First-principles data

| formula | space group | method | remark | result | observed |
|---|---|---|---|---|---|
| tetragonal ZrOS | P4/nmm | r²SCAN+rVV10 | - | volume 13.7 Å³ per atom | ZrOS (P213): volume = 15.40 Å³/atom (diffraction) |
| CaPd4Te2 | No. 136 | r²SCAN, for the best-conducting or the mean polarisation | above a zero of ε1 at 1.75 eV that is too damped to count | energy of the lowest plasmon for the best-conducting or the mean polarisation 14.36 eV | - |
| MnPt12In3 | Im-3m | r2SCAN | - | shear modulus 69 GPa; Young's modulus 187 GPa | - |
| Ti3O3N2 | No. 63 | DD-r²SCANH | - | calculated band gap 2.80 eV | - |
| ScHf4N4 | No. 87 | r²SCAN, for the best-conducting or the mean polarisation | above a zero of ε1 at 1.64 eV that is too damped to count | energy of the lowest plasmon for the best-conducting or the mean polarisation 18.89 eV | - |
| scheelite-type PrAsO4 | - | r2SCAN | - | volume 13.0 Å³ per atom | - |
| Sc3In5O12 | No. 230 | HSE06 | - | calculated least direct gap 3.30 eV | - |
| ZrCuSiAs-type LaZnAsO | - | r2SCAN | - | lattice thermal conductivity in its best direction at 300 K by the Boltzmann equation in r2SCAN 7.67 W/(m K) | - |